Calculated properties

We ran LDA on CoS (P4/nmm, tetragonal) (remark: doubtful) and found that its volume is 14.4 Å³ per atom. As measured, CoS (P63/mmc) has a volume of 12.66 Å³/atom (diffraction). When YAuSi (P-6m2, hexagonal) is calculated with PBEsol, the lattice constant a is 4.274 Å, the cell length c is 3.742 Å, the density is 8.806 g/cm3 and the average nearest-neighbor distance ⟨dNN⟩ is 2.677 Å. When InPd2Cu (Fm-3m, cubic) is calculated with PBEsol (remark: without LO-TO splitting), the maximum zone-center phonon frequency (no LO-TO splitting) is 192 cm⁻¹. We ran PBEsol+DMFT on Nb3Co4Zn (R-3m, rhombohedral) (in the unit cell of Cr3Co4Zn) and found that its maximum long-time d-shell magnetic moment in the paramagnetic phase is 0.306 μB, its maximum instantaneous local moment of a d shell is 1.731 μB and its quasiparticle mass renormalization is 1.375. We ran LAK on Yb4AgPt3Sb4 (P-43m, cubic) (remark: doubtful: it includes the strain energy of another functional's geometry) and found that its mixing enthalpy with respect to F-43m YbPtSb and F-43m YbAgSb is 8.569 meV atom⁻¹. We ran HSE12 on Ca3GeO5 (P-43m) and found that its lowest zone-centre optic mode frequency (negative when imaginary) is 147.3 cm⁻¹. When CuAgB2S4 (I-4, tetragonal) is calculated with PET-MAD-S 1.6+D3(BJ) (machine-learned potential), the Debye temperature (elastic) is 430.1 K. When Cs6OTe2 (P-3m1) is calculated with r2SCAN, the lattice constant a is 8.226 Å, the cell length c is 6.607 Å, the density is 4.583 g/cm3, the average nearest-neighbor distance ⟨dNN⟩ is 3.100 Å and the average distance from Cs to the nearest atom is 2.865 Å. When La3ZnN (P4/mmm, tetragonal) is calculated with PET-OMat-S (machine-learned potential), the bulk elastic modulus is 53 GPa. We ran r2SCAN+D3(BJ) on Se2S (C2, monoclinic) (remark: doubtful: it relaxed to a cell whose proportions differ from the given one's by over 8%) and found that its volume is 26.3 Å³ per atom. When Sr4As2HBr (R-3m, rhombohedral) is calculated with HSEsol, the computed band gap is 2.09 eV. When Ca2IrGaN (P4/mmm, tetragonal) is calculated with HSE12+SOC, the computed band gap is 0.00 eV. When Rb2TeO2F4 (I4/m) (-1.6% uniaxial strain along [001]) is calculated with HSE06, the computed band gap is 5.33 eV. We ran PBEsol+SOC on HfFe5 (F-43m, cubic) ([110] axis strained uniaxially by +3.6%) and found that its net magnetization is 1.80 μ_B/atom. When Ta2AsP (R3m, rhombohedral) is calculated with MACE-MPA-0 (machine-learned potential) (remark: without LO-TO splitting), the maximum zone-center phonon frequency (no LO-TO splitting) is 351 cm⁻¹. When MgCd4S2Se3 (Imm2) is calculated with r2SCAN, the volume is 26.9 Å³ per atom. We ran HSE06 on NiMoP2 (P6_3/mmc, hexagonal) and found that its heat of formation is -0.66 eV per atom. We ran MS-B86bl on BaAgZnAs2 (I-4m2) and found that its volume is 23.2 Å³ per atom. We ran MS0 on NaLaSe2 (R-3m, rhombohedral) and found that its heat of formation is -1.89 eV per atom. We ran PET-OMat-S (machine-learned potential) on Fe3CuNi2Ge2 (Fmmm, orthorhombic) and found that its volume is 11.9 Å³ per atom. We ran r2SCAN+D3(BJ) on Bi2AsP5S12 (Pm) and found that its density is 3.888 g/cm3, its average nearest-neighbor distance ⟨dNN⟩ is 2.273 Å, its lattice constant a is 11.50 Å, its b lattice parameter is 3.551 Å, its cell length c is 11.56 Å and its angle β between the conventional lattice vectors a and c is 110.9 °. When hcp Ru (P6_3/mmc, hexagonal) ([11-20] axis strained uniaxially by -1.5%) is calculated with HSE06 (remark: without LO-TO splitting), the maximum zone-center phonon frequency (no LO-TO splitting) is 263 cm⁻¹. We ran HSE06 on Cs2Hg3Hf2S8 (P-1, triclinic) and found that its density is 5.232 g/cm3, its average nearest-neighbor distance ⟨dNN⟩ is 2.557 Å, its lattice constant a is 6.797 Å, its b lattice parameter is 8.191 Å, its cell length c is 9.359 Å and its average nearest-neighbor distance at the 4-coordinate Hf site is 2.398 Å. When Mg4SSeTe2 (Amm2, orthorhombic) is calculated with r2SCAN50, the computed band gap is 4.96 eV. We ran r2SCAN+D4 on Cs2TeI4 (I4/mmm, tetragonal) and found that its electron band mass is 0.56 mₑ. We ran EAM (force field) on D03 Cu3Al ([111] axis strained uniaxially by +1.5%) and found that its E_strained − E_unstrained is 1.478 meV atom⁻¹ and its uniaxial tensile stress (negative in compression) is 2.264 GPa. When CClF3 (Cmc21) (at 4 GPa) is calculated with r2SCAN+D3(BJ) (remark: without LO-TO splitting), the maximum zone-center phonon frequency (no LO-TO splitting) is 1171 cm⁻¹. We ran r2SCAN on B2NP (Pmn2_1, orthorhombic) (under an applied pressure of 12 GPa) and found that its lattice constant a is 2.829 Å, its b lattice parameter is 4.997 Å, its cell length c is 4.664 Å, its density is 3.354 g/cm3, its average nearest-neighbor distance ⟨dNN⟩ is 1.657 Å and its shortest bond length from N to its first coordination sphere is 1.562 Å. When Al2PSb (R3m) (+1.5% uniaxial strain along [0001]) is calculated with r2SCAN, the volume is 25.0 Å³ per atom. We ran PBEsol on beta-Ge3N4 ((10-10) biaxial strain, ε = -1%) and found that its lowest zone-centre optic mode frequency (negative when imaginary) is 105.1 cm⁻¹, its average electronic part of the relative permittivity is 5.133 and its long-wavelength index of refraction (isotropic average) is 2.266. Measurements on unstrained Ge3N4 (Fd-3m) find a refractive index of 2.4 (Brillouin scattering combined with laser ultrasonics). When La2Se3 (R-3c, rhombohedral) is calculated with PBEsol (remark: without LO-TO splitting), the maximum zone-center phonon frequency (no LO-TO splitting) is 176 cm⁻¹. We ran HSE06 on La4Mg3Ga (R-3m, rhombohedral) (under an applied pressure of 1 GPa) (remark: without LO-TO splitting) and found that its maximum zone-center phonon frequency (no LO-TO splitting) is 211 cm⁻¹.